| crystal | space group | system | theory | remark | result | experiment |
|---|---|---|---|---|---|---|
| WMo$_{3}$N$_{4}$ | P$\bar{3}$m1, #164 | - | WC | - | density of states within about 0.2 eV of the Fermi energy 0.352 states/eV per atom | - |
| CdHg$_{4}$Te$_{5}$ | I$\bar{4}$m2, #119 | under biaxial strain of +0.75% in the (100) plane | PET-OMat-S+D3(BJ) (machine-learned potential) | - | volume per atom 35 Å3/atom | - |
| Ba$_{2}$TiSnO$_{6}$ | P4/mmm, #123 | under biaxial strain of +2% in the (110) plane | r2SCAN | doubtful | harmonic average of the effective mass of holes over crystal directions 1.206 m₀ | - |
| cubic germanium monotelluride | - | - | r2SCAN | - | volume per atom 26 Å3/atom | volume 26.81 Å³/atom (diffraction) |
| Na$_{2}$EuCP$_{2}$ | P2$_{1}$/c, #14 | - | PBE+U | - | magnetization M 0.0 μ_B/atom | - |
| SrCaTi$_{2}$O$_{6}$ | I$\bar{4}$2m, #121 | shear strain of +1.5% between the [100] and [001] directions | r²SCAN+D3(BJ) | - | E$_{strained}$ − E$_{unstrained}$ -0.092 meV atom⁻¹; stress in shear 1.398 GPa | - |
| TlHg$_{3}$ | Pm$\bar{3}$m, #221 | using the MgHg$_{3}$ cell parameters | r²SCAN+rVV10 | - | density of states within about 0.2 eV of the Fermi energy 0.246 states/eV per atom | - |
| LaAgSb$_{2}$ | P4/nmm, #129 | +2.4% (100) biaxial strain, out-of-plane dimension fixed | PBEsol | doubtful | density of states within about 0.2 eV of the Fermi energy 0.271 states/eV per atom | - |